Simulation summary

With PBEsol, we obtain for A15 Mo₃Os a cell length a of 4.942 angstrom, a crystallographic density Dx of 13.15 g cm⁻³, a mean distance to the closest neighbouring atom of 2.544 angstrom, a minimum first-shell distance around Os of 2.763 angstrom and a longest Os–neighbour distance in the first coordination sphere of 2.763 angstrom. In the lab, Mo3Os (Pm-3n) shows a = 4.969 Å (A15) and a density of 13.1 g/cm³ (approximate). With PBEsol, we obtain for Sc₂O₃ [P6/mmm] a calculated Eg of 1.33 eV. Experimentally, Sc2O3 (Ia-3) has a band gap of 6.3 eV. With SCAN, we obtain for HfZrNi₂Sn₂ [R3m] a cell volume per atom of 18.6 Å³/atom. Calculations on B8 AlAs with PBE yield a cell volume per atom of 18.6 Å³/atom. In experiments on AlAs (F-43m), the volume is 22.67 Å³/atom (diffraction). With r2SCAN, we obtain for Li₂SnWO₆ [R3] a calculated Eg of 3.27 eV. With LDA, we obtain for HfPtVTe₆ [P3m1] (remark: doubtful: it includes the strain energy of another functional's geometry) a formation energy per atom of -0.47 eV atom⁻¹. Calculations on wurtzite SnC [P6₃mc] with r2SCAN (remark: doubtful: it includes the strain energy of another functional's geometry) yield a formation energy per atom of 0.68 eV atom⁻¹. With PBE, we obtain for MgCr₄O₈ [F-43m] (spins ferromagnetic) a cell length a of 8.338 angstrom, a crystallographic density Dx of 4.128 g cm⁻³ and a mean distance to the closest neighbouring atom of 1.949 angstrom.